DFT results

perovskite YGaO3 in Pnma, (100) surface, 8.3 Å film by r²SCAN => computed band gap 3.2 eV
CoPdB2 in P2_1/c by PET-OMat-S (machine-learned potential) => volume 9 Å³ per atom
chalcopyrite ZnSnAs2 in I-42d, Ca substituting for Zn, 1 in 8 by r2SCAN+rVV10+SOC => computed widest gap near the Fermi level 0.272 eV, computed gap between filled and empty levels 0.272 eV [lab value: undoped ZnSnAs2 (I-42d): band gap = 0.73 eV]
GaAl3BAs5 in R3m by GGA-PBEsol => computed band gap 0.2 eV
TiSnSi2O8 in Pmmm by LDA+U => hole mass (harmonic mean over directions) 1.664 m_e
Ca2Mn3FeC4 in C2 by GGA-PBEsol => density of states within about 0.4 eV of the Fermi level 0.730 states/eV per atom, spin polarisation near the Fermi level -27.53 %, largest spin moment on one atom 0.838 μB, energy of mixing from CaFe2C2 and CaMn2C2 in the Fddd structure 3.978 meV/atom
NiAs-type MgTe in P6_3/mmc, Au at the Mg position (AuMg), 1 in 24 by BEEF-vdW => computed widest gap near the Fermi level 0.659 eV, computed gap between filled and empty levels 0.000 eV [lab value: undoped MgTe (F-43m): band gap = 3.5 eV (quoted in the Experimental column of Table 1)]
BaPdSiGe2(100) slab in I4mm, 4.5 Å film by r²SCAN => surface energy 0.7 J/m²
LaNiBN in P4/nmm, (100) surface, 3.7 Å film by GGA-PBEsol => work function 2.8 eV
Ga4AlP3Sb2 in Cm, Ge substituting for Ga (site 2 of 4), 1 in 12 by HSE => computed widest gap near the Fermi level 0.880 eV, computed gap between filled and empty levels 0.000 eV
Cd2ZnTe3(010) slab in Cc, 20.2 Å film by HSE => computed band gap 2.0 eV
Ca3PdCu(010) slab in P2_1/m, 8.3 Å film by r2SCAN+SOC => density of states within about 0.2 eV of the Fermi level 0.548 states/eV per atom